Computed values

## Mn2 Se4 Zn1 (space group Fd-3m, no. 227), -1% biaxial strain in the (001) plane
DFT (PBEsol) results
D_calc: 5.754 g cm⁻³
mean nearest-neighbour distance: 2.448 Å
smallest first-neighbour distance of manganese: 2.507 Å
longest Mn bond length in the first coordination shell: 2.531 Å
out-of-plane strain ε_⊥ for the (001) orientation: 1.321 %

## O2 Si1 (space group P6_222, no. 180)
revPBE results
calculated E_gap: 5.76 eV
experiment: O2 Si1 (phase not stated): band gap 9.0 eV (indirect)

## La1 O3 Sc1 (space group P2_1/m, no. 11)
DFT (PBE) results
cell volume per atom: 16.2 A^3/atom
experiment: La1 O3 Sc1 (Pnma): volume 13.31 Å³/atom (diffraction)

## Li2ClI (space group R-3m)
DFT-LDA results
cell parameter a: 3.859 Å
lattice parameter c: 18.62 Å
D_calc: 3.657 g cm⁻³
mean nearest-neighbour distance: 2.661 Å
smallest first-neighbour distance of chlorine: 2.602 Å
longest Cl bond length in the first coordination shell: 2.602 Å

## Co1 Ir1 Ru1 Si6 (space group P3m1, no. 156)
PET-OMat-S (machine-learned potential) results
lowest Γ-point phonon frequency excluding acoustic modes (imaginary reported as negative): 74.65 1/cm

## ordered Mg0.5Zn0.5O (space group R3m, no. 160)
WC results
remark: doubtful: it includes the strain energy of another functional's geometry
energy measured from that of the P3m1 ordering with an unlike-pair fraction of 17%: -7.645 meV atom⁻¹

## ordered AlP0.5Sb0.5 (space group P3m1, no. 156), -1% uniaxial strain along [11-20]
CHGNet 0.3.0 (machine-learned potential) results
cell volume per atom: 24.4 A^3/atom

## Nb3 Se6 V1 (space group P6_322, no. 182), +2.25% uniaxial strain along [1-100]
DFT (PBEsol) results
cell volume per atom: 19.6 A^3/atom